First-principles data

According to PBE, orthorhombic In$_6$Al$_2$As$_5$PSb$_2$ (Imm2, #44) has an average volume per atom of 29.1 Å^3/atom.
At the PET-OMat-S (machine-learned potential) level, monoclinic Ti$_3$Al$_8$ (C2/m, #12) shows an average volume per atom of 16.0 Å^3/atom.
According to PBEsol, trigonal Al$_6$GaBAs$_8$ (P3m1, #156) has an average volume per atom of 21.7 Å^3/atom.
At the SevenNet-0 (machine-learned potential) level, orthorhombic FeCoNi (Imm2, #44) shows an average volume per atom of 11.1 Å^3/atom.
According to MACE-MPA-0 (machine-learned potential), SnPbSi2CGe3 (Pm) has an average volume per atom of 22.6 Å^3/atom.
According to PBE, In3Ga3P5Sb (Pm) has an average volume per atom of 25.0 Å^3/atom.
Measurements on PdSn4 (Ccce) find a volume of 23.55 Å³/atom (diffraction). At the PET-OMat-S (machine-learned potential) level, orthorhombic PdSn$_4$ (Ccce, #68) shows an average volume per atom of 24.9 Å^3/atom.
At the GFN1-xTB (tight binding) level, triclinic In$_{12}$P$_6$As$_3$Bi$_2$Sb (P1, #1) shows an average volume per atom of 29.7 Å^3/atom.
At the PET-OMat-S (machine-learned potential) level, monoclinic Pt$_3$NiGe$_2$Si$_2$ (Pm, #6) shows an average volume per atom of 15.3 Å^3/atom.
In the lab, Tl (Im-3m) shows a volume of 29.25 Å³/atom (diffraction). According to PBE+D3(BJ), Tl (Im-3m) has an average volume per atom of 29.8 Å^3/atom.
In experiments on LaSb (Fm-3m), the volume is 34.17 Å³/atom (diffraction). At the PET-OMat-S (machine-learned potential) level, rock-salt LaSb (Fm-3m) shows an average volume per atom of 35.1 Å^3/atom.
At the r2SCAN level, AgAu (P4/mmm) shows an average volume per atom of 17.4 Å^3/atom.
According to r2SCAN, orthorhombic AgMg$_2$GaS$_4$ (Pmn2$_1$, #31) has an average volume per atom of 22.1 Å^3/atom.
At the PET-MAD-S 1.6 (machine-learned potential) level, orthorhombic Ta$_4$WC$_5$ (Immm, #71) shows an average volume per atom of 10.9 Å^3/atom.
As measured, BaHCl (P4/nmm) has a volume of 23.29 Å³/atom (diffraction). According to MACE-MPA-0 (machine-learned potential), tetragonal BaHCl (P4/nmm, #129) has an average volume per atom of 23.7 Å^3/atom.
At the SevenNet-l3i5 (machine-learned potential) level, SnSiO4 (C2) shows an average volume per atom of 18.5 Å^3/atom.
At the PBEsol level, hexagonal BaSrMn$_2$O$_6$ (P-6m2, #187) (remark: not the ground state) shows an average volume per atom of 12.9 Å^3/atom.
At the r2SCAN level, Ga2NP (P3m1) shows an average volume per atom of 15.6 Å^3/atom.
According to rigid-ion Morse (force field), cubic BaSrTi$_2$O$_6$ (Fm-3m, #225) has an average volume per atom of 12.5 Å^3/atom.
According to PET-OMat-S (machine-learned potential), tetragonal Pb$_2$MgSeTe$_2$ (I4mm, #107) has an average volume per atom of 30.9 Å^3/atom.
At the PBE level, cubic ordered Zn$_{0.75}$Cd$_{0.25}$O (Pm-3m, #221) shows an average volume per atom of 11.2 Å^3/atom.
According to PBEsol, hexagonal LaRhSn (P-62m, #189) has an average volume per atom of 22.3 Å^3/atom.
In experiments on Ti2O3 (R-3c), the volume is 10.53 Å³/atom (diffraction). At the r2SCAN level, Ti2O3 (R-3c) shows an average volume per atom of 10.3 Å^3/atom.
According to LDA, inverse perovskite LiBaH$_3$ has an average volume per atom of 11.8 Å^3/atom.
At the PET-OMat-S (machine-learned potential) level, NiRuSi4 (P4/mmm) shows an average volume per atom of 14.3 Å^3/atom.
According to PET-MAD-S 1.6+D3(BJ) (machine-learned potential), Janus SnSSe has an average volume per atom of 24.4 Å^3/atom.
According to PBEsol, TbYZr2Ru4Cu4 (P3m1) has an average volume per atom of 16.1 Å^3/atom.
According to MACE-MPA-0 (machine-learned potential), hexagonal PbSnSb$_2$ (P-6m2, #187) has an average volume per atom of 38.2 Å^3/atom.
At the PBE level, In4PSb3 (Amm2) shows an average volume per atom of 33.8 Å^3/atom.
At the r2SCAN level, tetragonal Ta$_2$N$_2$SeS (P4mm, #99) shows an average volume per atom of 13.4 Å^3/atom.
At the LDA level, tetragonal Ni$_6$AlSi (P4/mmm, #123) shows an average volume per atom of 10.3 Å^3/atom.
According to PBE+D3(BJ), monoclinic ZrSnS$_2$Se$_2$ (Pm, #6) has an average volume per atom of 23.9 Å^3/atom.